Calculated properties

crystal  space group  system  functional  result  measured
α-AgGaO2(11-20)  R-3m  4.5 Å thick film  PBEsol  computed bandgap energy 0.9 eV  bulk AgGaO2 (3-layer polytype, R-3m): band gap 2.5 eV (powder, diffuse reflectance)
ZrSe2  -  sheet  HSE06  IP 6.0 eV  -